Compound & Symmetry & Case & Method & Atomic volume [Å3/atom] & experiment \\
\hline
CaLu2S4 & Fd-3m & - & GGA-PBE & 26 & CaLu2S4 (Pnma): volume 22.62 Å³/atom (diffraction) \\
Mo2W2SeTe7 & P3m1 & (0001) plane strained biaxially by -1% & optB88-vdW & 26 & - \\
MoWTe4 & Pmmn & uniaxial strain ε = +0.75% along [001] & rVV10 & 27 & - \\
PdPt5Ge2Si & Pm & - & MACE-MPA-0 (machine-learned potential) & 15 & - \\